Calculated properties

ε-FeSi (P2_13), Cd substitutional on Fe, 1 of 32 replaced / HSE06 hybrid DFT / substitution energy: 3.72 eV
orthorhombic Ir3CoSi2 (Pmc2_1), (110)-oriented surface, 10.4 Å thin film / HSEsol (remark: doubtful: it includes the strain energy of another functional's geometry) / surface energy: 2.66 J/m2
monoclinic Bi2In2STe5 (P2/m) / r2SCAN+rVV10 / density of states within about 0.4 eV of the Fermi level: 0.346 states/eV per atom
trigonal SrScPt2Ga2 (P-3m1), (11-20)-oriented surface, 8.8 Å thin film / HSE06 hybrid DFT (remark: doubtful: it includes the strain energy of another functional's geometry) / surface energy: 1.23 J/m2
orthorhombic Sr2Ir3AuGa4 (C222), Pb substitutional on Ga (site 1 of 3), 1 of 12 replaced / r2SCAN+rVV10+SOC / substitution energy: 1.40 eV
BaBi2O4 (R-3m) / HSE06+D3 / volume: 20.6 Å³/atom
trigonal AgCuAl4 (P3m1), (11-20)-oriented surface, 5.7 Å thin film / HISS / calculated band gap: 0.00 eV
hexagonal IrRhZn4Si2 (P-6m2) / PET-MAD-S 1.6 (machine-learned potential) / shear modulus (Hill average): 49.70 GPa / Young's modulus (Hill average): 133.6 GPa / elastic constant C11: 238.2 GPa / elastic constant C12: 163.7 GPa / elastic constant C13: 73.37 GPa / elastic constant C33: 212.1 GPa
cubic Hf4PtAu7Al4 (F-43m), large pair separation / vdW-DF-cx / density of states within about 0.4 eV of the Fermi level: 0.314 states/eV per atom
orthorhombic ScAgZrSe4 (Imma), N substitutional on Se (next to 1 Ag, 2 Sc and 1 Zr), 1 of 32 replaced / HSE06 hybrid DFT / calculated gap between filled and empty levels: 0.000 eV
tetragonal Pd5Cu4 (I4/mmm), (101)-oriented surface, 13.4 Å thin film / r2SCAN meta-GGA / work function: 4.86 eV
rhombohedral KOsF6 (R-3) / GGA-PBEsol / volume: 15.0 Å³/atom; vs lab value: volume 15.14 Å³/atom (diffraction)
orthorhombic Ba6Mg5Ag (Cmmm), (100)-oriented surface, 9.0 Å thin film / AM05 / work function: 1.25 eV
rhombohedral PuB2C (R-3m) / GGA-PBEsol / lattice constant a: 6.528 Å / lattice constant c: 10.61 Å; vs lab value: a = 6.509, c = 10.818 Å (ThB2C-type rhombohedral, single crystal, 295 K, hexagonal setting, single-crystal X-ray diffraction)
Co4InSe8 (F-43m), neutral Co vacancy, 26-atom cell, from the pure elements / HSE06 hybrid DFT (remark: doubtful: it includes the strain energy of another functional's geometry) / formation energy: 3.67 eV
orthorhombic CuMnO2F2 (Cmmm) / HSEsol / calculated band gap: 0.00 eV